Computed values

AcScRuO6 [#149] by HSE06 => calculated smallest direct gap 0.86 eV
Cu3P2S8 [P-3m1] by HSE06 => calculated smallest direct gap 2.05 eV
ordered Hf0.75Ti0.25O2 [#2] by GW (G₀W₀@r²SCAN) => calculated smallest direct gap 4.96 eV, QP renormalization factor Z_VBM 0.76, quasi-particle pole strength at the conduction band bottom 0.74, bandgap calculated with spin–orbit coupling (SOC) 4.89 eV, calculated SOC-corrected minimum direct gap 4.96 eV
CuPtCl6 [#12] by HSE06 => calculated smallest direct gap 1.64 eV, bandgap calculated with spin–orbit coupling (SOC) 1.65 eV
PdAlF6 [#2] by HSE06 => calculated smallest direct gap 2.95 eV
α-nickel(II) sulfide by HSE06 => calculated smallest direct gap 2.56 eV
gadolinium gallium borate (GdGa3(BO3)4) [#155] by HSE06 => calculated smallest direct gap 6.96 eV
C7H9NO [#7] by HSE06 => calculated smallest direct gap 4.78 eV, bandgap calculated with spin–orbit coupling (SOC) 4.68 eV
Sr2MgSbAs [#36] by HSE06 => calculated smallest direct gap 1.51 eV, bandgap calculated with spin–orbit coupling (SOC) 1.35 eV, calculated SOC-corrected minimum direct gap 1.41 eV
ordered CdTe0.5S0.5 [#115] by HSE06 => calculated smallest direct gap 1.38 eV, bandgap calculated with spin–orbit coupling (SOC) 1.15 eV, calculated SOC-corrected minimum direct gap 1.15 eV
C30H32Cl2Cu2N6O2S2 [#12] by HSE06 => calculated smallest direct gap 2.60 eV, bandgap calculated with spin–orbit coupling (SOC) 2.52 eV
FeCr2SeS3 [#44] by r2SCAN => calculated smallest direct gap 0.39 eV
C9H10HoN3O9 [#2] by HSE06 (remark: 4f levels left out) => calculated smallest direct gap 4.29 eV
CeNiCl6 [#162] by HSE06 => calculated smallest direct gap 2.87 eV
TlCr2V3S8 [#8] by HSE06 => calculated smallest direct gap 1.80 eV, bandgap calculated with spin–orbit coupling (SOC) 1.59 eV
PaOICl [#160] by HSE06 => calculated smallest direct gap 2.14 eV
SrAu2As4 [#70] by HSE06 => calculated smallest direct gap 0.90 eV, bandgap calculated with spin–orbit coupling (SOC) 0.24 eV, calculated SOC-corrected minimum direct gap 0.89 eV
Na2MnP2O7 [P1] by r²SCAN+U => calculated smallest direct gap 3.78 eV
Pu3SeBr7 [#156] by HSE06 => calculated smallest direct gap 2.99 eV
RbAgCoBr5 [C2/c] by HSE06 => calculated smallest direct gap 0.87 eV
LiAuIn2Se4 [#121] by r²SCAN+rVV10 => calculated smallest direct gap 0.62 eV, bandgap calculated with spin–orbit coupling (SOC) 0.58 eV
C7H7CaNO6 [#15] by r²SCAN+rVV10 => calculated smallest direct gap 3.94 eV
fischesserite Ag3AuSe2 by HSE06 => calculated smallest direct gap 0.89 eV, bandgap calculated with spin–orbit coupling (SOC) 0.91 eV, calculated SOC-corrected minimum direct gap 0.91 eV; vs measured: band gap 0.9 eV (powder, diffuse reflectance)
Zr(BH4)4 [#215] by HSE06 => calculated smallest direct gap 6.29 eV, bandgap calculated with spin–orbit coupling (SOC) 6.25 eV